First-principles data

When a (010)-oriented surface of HfSn2SiO8 (Immm) (9.8 Å thick film) is calculated with r2SCAN+D3(BJ), the electron affinity is 5.2 eV.

We ran HISS on a (010)-oriented surface of WMoGeSi3 (Cmcm) (4.0 Å thick film) and found that its density of states within about 0.2 eV of the Fermi level is 0.530 states/eV per atom.

We ran PBEsol on La2YNi (P4mm) (remark: without LO-TO splitting) and found that its highest zone-center phonon is 136 cm-1.

We ran r2SCAN+D3(BJ) on a (010)-oriented surface of InAl3As3Sb (Cm) (10.4 Å thick film) and found that its ionization potential is 5.4 eV.

When Pd3Cu3Au2 (Cmmm) is calculated with HSE06 (remark: doubtful: it includes the strain energy of another functional's geometry), the formation energy is -0.2 eV/atom.

When SnSi8C (Cm) is calculated with PBEsol, the density of states within about 0.4 eV of the Fermi level is 0.146 states/eV per atom.

We ran r2SCAN+SOC on Ti3NbMn4 (Pmmm) and found that its density of states within about 0.4 eV of the Fermi level is 1.039 states/eV per atom.

We ran PBEsol on the (001) surface of ScZr2Bi (Cmcm) (8.5 Å film) and found that its work function is 3.7 eV.

We ran HSE06 on a (11-20) film of YTlGeBr6 (about 14 Å thick (on the ordered crystal's own axes), with Cl for the outermost Br) and found that its electron affinity is 2.7 eV.

When a (100)-oriented surface of Hg2SeTe (Pmn21) (13.4 Å thick film) is calculated with TASK, the electron affinity is 4.4 eV.

We ran r2SCAN on MoSi3C4 (Fmm2) and found that its magnetic moment is 0.2 μB/atom.

We ran PBEsol on the (010) surface of Nb2CuSi2 (Immm) (12.9 Å film) and found that its surface energy is 2.4 J/m2.

When a (010)-oriented surface of Sc5BiSe4 (Immm) (8.3 Å thick film) is calculated with r2SCAN+SOC, the density of states within about 0.2 eV of the Fermi level is 0.540 states/eV per atom.

In experiments on undoped Cd3ZnO4 (alloy, Fm-3m), the optical gap is 2.8 eV. We ran LC-ωPBE on S substituting for O (site 2 of 3) in Cd3ZnO4 (Pmn21) (1 in 16) and found that its computed widest gap near the Fermi level is 6.383 eV and its computed gap between filled and empty levels is 6.383 eV.

When W at the Ti position (W_{Ti}) in Ti3Ir2Sn3 (P-62m) (1 out of 9) is calculated with rev-vdW-DF2 (remark: doubtful: it includes the strain energy of another functional's geometry), the substitution energy is 2.1 eV.

We ran r2SCAN on the (100) surface of BaZn2Si2 (I4/mmm) (8.9 Å film) and found that its surface energy is 0.8 J/m2.

When the (110) surface of Mg2TaN3 (C2/c) (9.9 Å film) is calculated with HSE06, the computed band gap is 3.0 eV.

We ran PBEsol on SrRuSi3 (I4mm) (remark: without LO-TO splitting) and found that its highest zone-center phonon is 368 cm-1.

We ran r2SCAN+SOC on Y4SiPTe2 (P2/m) and found that its density of states within about 0.4 eV of the Fermi level is 0.275 states/eV per atom.

When the neutral P vacancy (V_{P}) in BaPd4SnP2 (P4/mmm) (32-atom supercell) is calculated with PBEsol, the density of states within about 0.4 eV of the Fermi level is 0.543 states/eV per atom.

We ran HSE06 on a (100)-cut slab of CuFeSb (around 8 angstroms thick, outermost copper swapped out for manganese) and found that its magnetic moment is 1.7 μB/atom.

When a 2D sheet of Zr2Se3Te (Cc) (2-layer slab) is calculated with rVV10, the cleavage energy is 0.4 J/m2.

When a (010)-oriented surface of Sc6SiTe5 (C2/m) (18.3 Å thick film) is calculated with PBEsol, the density of states within about 0.2 eV of the Fermi level is 0.648 states/eV per atom.

We ran r2SCAN+D4 on a sheet of Bi2S2Se (R-3m) (1 layer) and found that its ionization potential is 6.6 eV.